According to AM05, orthorhombic calcium oxide CaO2 (space group Cmcm, #63) (+3% biaxial strain in the (001) plane) has an atomic volume of 14.8 Å3/atom.
At the AM05 level, monoclinic ordered TiSi0.75Ge0.25 (space group Cm, #8) (remark: doubtful: it includes the strain energy of another functional's geometry) shows a ΔHf of -0.81 eV/atom.
According to Stillinger-Weber (force field), orthorhombic CdZn4Se4Te (space group Imm2, #44) has an atomic volume of 24.8 Å3/atom.
At the r²SCAN+SOC level, ScTiZr6Cu4 (space group I4mm) (+2.4% biaxial strain in the (001) plane, other dimensions held) shows an average DOS within approximately ±0.4 eV of the Fermi level of 0.759 states/eV per atom.
At the WC level, tetragonal cesium barium phosphide CsBaP (space group P4/nmm, #129) (remark: doubtful: it includes the strain energy of another functional's geometry) shows a ΔHf of -0.70 eV/atom.
According to DFT (r2SCAN), BaO (space group P63mc) has an atomic volume of 24.4 Å3/atom.
According to evGW@r²SCAN, In3AlP4 (space group Pmm2) has a calculated electronic band gap of 1.87 eV. As measured, In3AlP4 (alloy, P63mc) has a band gap of 2.05 eV (nanostructure, 300 K, cathodoluminescence).
According to GAM, Pd6FeCoAg4 (space group I4/mmm) (remark: not the ground state) has an average DOS within approximately ±0.4 eV of the Fermi level of 0.723 states/eV per atom, a spin polarization near EF of -54.46 % and a maximum local spin moment of 3.378 μB.
At the mBEEF level, Cs4RbCuO2Se (space group P4/mmm) shows a ΔHf of -1.18 eV/atom.
At the AK13 level, orthorhombic Li2AcBSe2S2 (space group Fmm2, #42) shows a directional harmonic mean hole mass ⟨1/mh*⟩⁻¹ of 0.951 m₀.
According to hybrid DFT (HSE06), NaAg2ScCl6 (space group R-3) (-1% uniaxial strain along [1-100]) (remark: doubtful: the cell may not be fully relaxed) has a calculated smallest valence-to-conduction band gap at the same k-point of 4.779 eV and a strain energy Es of 0.216 meV/atom.
According to DFT (LDA), tetragonal CdZn4SSe4 (space group I-4m2, #119) has a directional harmonic mean hole mass ⟨1/mh*⟩⁻¹ of 0.220 m₀.